Simulation summary

Pd$_{2}$PtFe$_{3}$ (Cmmm); MACE-MPA-0 (machine-learned potential); formation energy: -0.12 eV/atom
MgYPdAu (F-43m); OFR2; formation energy: -0.75 eV/atom
Ta3W4Ti (Pmm2); DFT-HSE06 (remark: doubtful: it includes the strain energy of another functional's geometry); formation energy: 0.10 eV/atom
Ba3AsBr3 (Pm-3m); DFT-PBEsol; formation energy: -1.96 eV/atom
PdRb$_{2}$F$_{3}$Br (Amm2); DFT-PBEsol; formation energy: -1.94 eV/atom
Cu$_{3}$Nb (P4/nmm); DFT-HSE06; formation energy: 0.04 eV/atom
BiAg$_{2}$AsO$_{6}$ (C2); AM05 (remark: doubtful: it includes the strain energy of another functional's geometry); formation energy: -0.65 eV/atom
HgNa$_{2}$Se$_{2}$ (I4/mmm); DFT (LDA); formation energy: -0.68 eV/atom
InHg$_{2}$AgSe$_{4}$ (I$\bar{4}$2m); DFT-PBEsol; formation energy: -0.29 eV/atom
Zn$_{4}$S$_{2}$SeTe (R3m); SCAN (remark: doubtful: it includes the strain energy of another functional's geometry); formation energy: -0.74 eV/atom
Sn2Se3 (R-3m); optB88-vdW; formation energy: -0.41 eV/atom
iron monoaluminide (FeAl) (Cmcm); DFT-r2SCAN; formation energy: -0.09 eV/atom [experiment: FeAl (Pm-3m): formation enthalpy -50 kJ/mol, or -0.26 eV/atom (thermochemical measurement)]
Ba3GeO5 (P-43m); r²SCAN+D3(BJ)-ATM; formation energy: -2.71 eV/atom
VHfCN (P4/nmm); DFT-PBEsol (remark: doubtful); formation energy: -1.15 eV/atom
Li2TiI6 (R-3); DFT (LDA); formation energy: -1.45 eV/atom
Ca$_{2}$Si$_{3}$O$_{8}$ (C2/m); SevenNet-0 (machine-learned potential); formation energy: -2.84 eV/atom
CuPtTi$_{4}$ (P4/mmm); DFT-r2SCAN; formation energy: -0.42 eV/atom
La2Co4Sb3As (Amm2); DFT (LDA) (remark: doubtful: it includes the strain energy of another functional's geometry); formation energy: -0.59 eV/atom
Mg3BiClI2 (Pm); DFT-PBEsol; formation energy: -0.89 eV/atom
Pt$_{2}$HfS$_{3}$Se$_{3}$ (Cm); r²SCAN+D3(BJ); formation energy: -0.83 eV/atom
Co$_{2}$Ru$_{2}$YLaB$_{4}$ (C222); MS2 (remark: doubtful: it includes the strain energy of another functional's geometry); formation energy: -0.39 eV/atom
W$_{2}$Ca$_{3}$P$_{6}$ (I4/mmm); PET-OMat-S (machine-learned potential); formation energy: -0.52 eV/atom
ZnAuCuGeS$_{4}$ (I$\bar{4}$); DFT-r2SCAN; formation energy: -0.44 eV/atom
PdNiSi2 (P4/mmm); DFT (LDA) (remark: doubtful: it includes the strain energy of another functional's geometry); formation energy: -0.35 eV/atom